Simulation summary

BaPt2S3 in P41212 (+1.6% biaxial strain in the (001) plane) was studied in DFT-PBE, where its V/N equals 24.8 Å3/atom. In experiments on unstrained BaPt2S3 (P41212), the volume is 23.55 Å³/atom (diffraction).
Within DFT-PBEsol, R-phase bismuth iron oxide (remark: not the ground state; doubtful) is found to have a formation energy from the elements of -1.26 eV per atom.